α-LiAlSiO4 (space group R3) was studied in r2SCAN (remark: without LO-TO splitting), where its highest zone-center phonon equals 1057 cm⁻¹.
BaCu(SO4)2 (space group P-1) was studied in r2SCAN (remark: without LO-TO splitting), where its highest zone-center phonon equals 1166 cm⁻¹.
Within r2SCAN, K2SnCl4·H2O (space group Pnma) (remark: without LO-TO splitting) is found to have a highest zone-center phonon of 3719 cm⁻¹.
Within r2SCAN, NbO2 (space group P-1) (remark: without LO-TO splitting) is found to have a highest zone-center phonon of 709 cm⁻¹.
Within r2SCAN, Th6Mn23-type Hf6Co23 (remark: without LO-TO splitting) is found to have a highest zone-center phonon of 327 cm⁻¹.
Within r²SCAN+U, CoCrWO6 (space group P42nm) (remark: without LO-TO splitting) is found to have a highest zone-center phonon of 861 cm⁻¹.
Sr2Mg2Sb3 (space group C2/m) was studied in r²SCAN+rVV10 (remark: without LO-TO splitting), where its highest zone-center phonon equals 280 cm⁻¹.
C12H16K2N12O16Zn (space group C2/m) was studied in r²SCAN+rVV10 (remark: without LO-TO splitting), where its highest zone-center phonon equals 3451 cm⁻¹.
Within r2SCAN, SrSn2F11 (space group Cmmm) (remark: has imaginary modes; without LO-TO splitting) is found to have a highest zone-center phonon of 614 cm⁻¹.
Within r2SCAN, Ba3WO6 (space group Fm-3m) (remark: has imaginary modes; without LO-TO splitting) is found to have a highest zone-center phonon of 850 cm⁻¹.
Within r2SCAN, Ti2FePdSb2 (space group I-42d) (remark: without LO-TO splitting) is found to have a highest zone-center phonon of 270 cm⁻¹.
Within r2SCAN, Ba2AgInO4 (space group P4/mmm) (remark: without LO-TO splitting) is found to have a highest zone-center phonon of 660 cm⁻¹.
Within r2SCAN, AgSiF5 (space group C2/c) (remark: without LO-TO splitting) is found to have a highest zone-center phonon of 802 cm⁻¹.
InSbS4 (space group P2/m) was studied in r²SCAN+rVV10 (remark: without LO-TO splitting), where its highest zone-center phonon equals 342 cm⁻¹.
Within r2SCAN, MgSiO3 post-perovskite (remark: without LO-TO splitting) is found to have a highest zone-center phonon of 828 cm⁻¹. Experiment gives MgSiO3 (R-3) a highest zone-centre phonon of 802 cm⁻¹ (powder, 293 K, Raman spectroscopy).
Within r2SCAN, Bi2Cu2O2TeS (space group P4mm) (remark: without LO-TO splitting) is found to have a highest zone-center phonon of 407 cm⁻¹.
CuAs2O4 (space group P42/mbc) was studied in r2SCAN (remark: without LO-TO splitting), where its highest zone-center phonon equals 784 cm⁻¹. When it is measured, the highest zone-centre phonon is 810 cm⁻¹ (micro-Raman).
Within PBEsol+U, MnSb2F12 (space group P-1) (remark: without LO-TO splitting) is found to have a highest zone-center phonon of 681 cm⁻¹.
Within r²SCAN+rVV10, InSnSe (space group P-3m1) (remark: without LO-TO splitting) is found to have a highest zone-center phonon of 209 cm⁻¹.
Within r²SCAN+U+rVV10, Rb3MnCl5 (space group I4/mcm) (remark: without LO-TO splitting) is found to have a highest zone-center phonon of 318 cm⁻¹.
Within r2SCAN, YRh3B2 (space group P6/mmm) (remark: without LO-TO splitting) is found to have a highest zone-center phonon of 588 cm⁻¹.
Within r2SCAN, LuCuS2 (space group P3m1) (remark: without LO-TO splitting) is found to have a highest zone-center phonon of 347 cm⁻¹.
Within r²SCAN+rVV10, Sr2GaAlSe5 (space group Cmc21) (remark: without LO-TO splitting) is found to have a highest zone-center phonon of 339 cm⁻¹.
RbCuHfSe2S (space group Cmcm) was studied in r2SCAN (remark: without LO-TO splitting), where its highest zone-center phonon equals 318 cm⁻¹.